Computed values

Formula, Space group, System, Method, Remark, Result, lab value
Pd3Al5, Pmmm, on the lattice of Ag3Al5, MS-PBEl, -, theoretical band gap 0.00 eV, -
BaSnHf2O6, Fm-3m, -, SevenNet-l3i5 (machine-learned potential), -, bulk modulus 160 GPa, -
rhombohedral ordered Cd₀.₆Mg₀.₄Te, R3m, "(0001) in-plane biaxial strain of +2.4%, no out-of-plane cell relaxation", LAK, -, hole mass (harmonic mean over directions) 0.337 m_e, -
monoclinic C₃H₄I₂O₂, P2₁/c, at 1.5 GPa, r2SCAN+D3(BJ)-ATM, -, hole mass (harmonic mean over directions) 1.684 m_e, -
rhombohedral Be₂BO₃H, R3̄c, +1.5% (0001) biaxial strain, PET-OMat-S+D3(BJ) (machine-learned potential), -, "energy relative to the unstrained cell 5.569 meV/atom; mean in-plane stress, positive in tension 6.087 GPa", -
tetragonal ordered CaHf₀.₅Ti₀.₅O₃, I4/m, at 3 GPa, evGW0@PBEsol, -, theoretical smallest direct gap 5.405 eV, -
orthorhombic gold copper telluride AuCuTe, Cmcm, -, HSE03, -, theoretical band gap 0.00 eV, -
tetragonal UNI, P4/nmm, -, PBEsol+U+D3(BJ), doubtful: it relaxed to a cell whose proportions differ from the given one's by over 8%, volume 22.8 Å³ per atom, volume = 24.43 Å³/atom (diffraction)
tetragonal intermetallic FeCo₅Mg₂, I4/mmm, -, MACE-MPA-0 (machine-learned potential), -, energy of formation 0.08 eV per atom, -
rhombohedral Ca₂ZnSeO₆, R3̄, -, r²SCAN, -, energy of formation -2.03 eV per atom, -
tetragonal niobium chromium nitride NbCrN, P4/nmm, +1% [110] uniaxial strain, r²SCAN, -, volume 11.2 Å³ per atom, unstrained NbCrN (P4/nmm): volume = 11.36 Å³/atom (diffraction)
Cs3NbO4, Imm2, +0.75% biaxial strain in the (001) plane, r²SCAN, -, "energy relative to the unstrained cell 0.251 meV/atom; mean in-plane stress, positive in tension 0.325 GPa", -
orthorhombic manganese iron germanide Mn₂FeGe₃, Cmmm, -, LDA, -, density of states within about 0.2 eV of the Fermi level 0.590 states/eV per atom; spin polarisation near the Fermi level -18.24 %; shear modulus (Hill average) 98.12 GPa; Young's modulus (Hill average) 248.0 GPa; largest spin moment on one atom 1.743 μB; magnetocrystalline anisotropy (positive for an easy axis) -0.056 meV/atom, -
C8H14O6S2, P-1, -, PBEsol+D3, -, theoretical band gap 4.34 eV, -
KAuH3, I4/mmm, -, HSEsol, -, theoretical band gap 2.26 eV, -
monoclinic ZrVSi₂O₇, C2, spins antiparallel between neighbouring (110) planes, RS-DDH, -, largest spin moment on one atom 2.658 μB, -
monoclinic NiPS₃, C2/m, -, LDA, -, largest spin moment on one atom 0.949 μB, "ordered moment = 1.05 μB (monoclinic layered honeycomb, for Ni, quoted from earlier experiment)"
TiPtPb, F-43m, on the lattice of HfPtPb, HSE, -, longitudinal speed of sound in a polycrystal 3.738 km/s; transverse speed of sound in a polycrystal 1.960 km/s; elastic Debye temperature 233.3 K, -
CHI3, P63, at 8 GPa, HSE06+D3, -, volume 21.5 Å³ per atom, -
orthorhombic intermetallic TaV₂Ni₆Zn₃, Cmmm, -, BEEF-vdW, -, density of states within about 0.4 eV of the Fermi level 0.709 states/eV per atom, -
monoclinic zirconium nickel silicide Zr₄NiSi₄, C2/m, -, HSE, -, density of states within about 0.2 eV of the Fermi level 0.414 states/eV per atom, -
Al2B2N3As, Imm2, -, r2SCAN+rVV10, -, energy of formation -0.56 eV per atom, -
trigonal TaSn₂S₃Se₃, P3m1, -, HSE06+D3(BJ), doubtful: it includes the strain energy of another functional's geometry, energy of formation -0.63 eV per atom, -
orthorhombic intermetallic Y₂Ir₂Co, Immm, -, GGA-PBEsol, -, theoretical band gap 0.00 eV, -
orthorhombic intermetallic Ag₅Pt₄Ni, Pmmm, in the unit cell of Co₅Pt₄Ni, LDA, -, density of states within about 0.2 eV of the Fermi level 0.728 states/eV per atom, -
monoclinic CHN₅O₃, Cc, -0.8% [001] uniaxial strain, rVV10, doubtful, hole mass (harmonic mean over directions) 4.290 m_e, -
tetragonal Hg₂BeSTe₂, I4̄m2, -, optPBE-vdW, without LO-TO splitting, top optical phonon 423 cm⁻¹, -
GdAg2In, Pm-3m, -, PET-OMat-S (machine-learned potential), -, bulk modulus 65 GPa, -
hexagonal NaAlAsH, P6₃mc, -, LDA, -, shear modulus (Hill average) 27.51 GPa; Young's modulus (Hill average) 67.15 GPa; elastic constant C11 104.6 GPa; elastic constant C12 32.20 GPa; elastic constant C13 18.70 GPa, -
rhombohedral LuOH, R3̄m, -, GAM, -, elastic constant C33 163.0 GPa; elastic constant C44 47.68 GPa; Poisson's ratio (Hill average) 0.310; longitudinal speed of sound in a polycrystal 4.577 km/s; transverse speed of sound in a polycrystal 2.401 km/s; elastic Debye temperature 345.0 K, -
monoclinic cadmium mercury sulfide Cd₂HgS₃, Cc, -, r²SCAN, -, shear modulus (Hill average) 16.28 GPa; Young's modulus (Hill average) 44.81 GPa; Poisson's ratio (Hill average) 0.377; longitudinal speed of sound in a polycrystal 3.826 km/s; transverse speed of sound in a polycrystal 1.702 km/s, -
hexagonal intermetallic NbAlCo, P6₃/mmc, in the unit cell of NbRuCo, HSE12, "doubtful: the cells may be in different spin or electronic states, so their differences needn't come from the stated change", density of states within about 0.2 eV of the Fermi level 0.330 states/eV per atom, -